{"compound": "orthorhombic SiS2", "space_group": "Pna2_1, #33", "system": "-0.75% (001) biaxial strain", "method": "DFT-PBEsol", "V/N [Å³ per atom]": 21.2, "expt.": "unstrained SiS2 (I-42d): volume 21.34 Å³/atom (diffraction)"}
{"compound": "trigonal AlGa2N3", "space_group": "P3m1, #156", "system": "+2% uniaxial deformation along [0001]", "method": "vdW-DF3-opt1", "calculated lowest direct band-gap energy E_dir [eV]": 2.086, "expt.": "AlGa2N3 (alloy, P63mc): band gap 4.09 eV (film, photoluminescence peak)"}
{"compound": "stannite ZnCu2GeSe4", "system": "+2% (001) biaxial strain", "method": "DFT-r2SCAN", "a-axis length [angstrom]": 5.690, "cell parameter along the c axis [angstrom]": 10.92, "ρ_calc [g/cm3]": 5.457, "average nearest-neighbor distance [angstrom]": 2.417, "shortest center-to-vertex distance in the Zn coordination polyhedron [angstrom]": 2.499, "maximum first-shell Zn–neighbour separation r_max [angstrom]": 2.499, "expt.": "unstrained ZnCu2GeSe4 (stannite, I-42m): density 5.52 g/cm³ (X-ray); unstrained ZnCu2GeSe4 (I-42m): a = 5.611, c = 11.051 Å (295 K, X-ray powder diffraction)"}
{"compound": "cubic RuScNaH6", "space_group": "F-43m, #216", "method": "DFT-r2SCAN", "harmonic average of the effective mass of holes over crystal directions [m_e]": 5.548}
{"compound": "Ni", "space_group": "Pm-3n", "method": "EAM (force field)", "remark": "without LO-TO splitting", "highest Γ-point phonon frequency [1/cm]": 471}
{"compound": "monoclinic Ge3S5Se", "space_group": "Cm, #8", "method": "r2SCAN+rVV10", "min. optical phonon freq. at Γ (imag. as negative) [1/cm]": 74.99}
{"compound": "Mo2WAl9", "space_group": "Fmmm", "method": "vdW-DF2", "V/N [Å³ per atom]": 15.8}
{"compound": "W2B", "space_group": "I4/mcm", "system": "+3% uniaxial strain along [100]", "method": "PET-OMAD-S (machine-learned potential)", "min. optical phonon freq. at Γ (imag. as negative) [1/cm]": 14.13}
{"compound": "monoclinic Lu2Si2S7", "space_group": "C2/m, #12", "method": "r2SCAN+D3(BJ)", "remark": "doubtful: it includes the strain energy of another functional's geometry", "E_form [eV atom⁻¹]": -1.39}
{"compound": "tetragonal Sc2AgAsSe2", "space_group": "I-4m2, #119", "system": "+2% uniaxial deformation along [100]", "method": "MACE-MPA-0 (machine-learned potential)", "energy relative to the unstrained structure [meV atom⁻¹]": 1.033, "uniaxial tensile stress (negative in compression) [GPa]": 0.569}
{"compound": "monoclinic Ga5P3As2", "space_group": "Cm, #8", "system": "under 1 GPa pressure", "method": "DFT-PBEsol", "calculated energy band gap [eV]": 1.25, "expt.": "GaAs0.4P0.6 (alloy, F-43m) at ambient pressure: band gap 2.1 eV (300 K)"}
{"compound": "NbSi", "space_group": "Cmcm", "system": "on the lattice of ZrSi", "method": "DFT-HSE06", "DOS within ~0.2 eV of EF [states/eV per atom]": 0.467, "mean carrier speed at the Fermi energy [10⁵ m/s]": 6.006}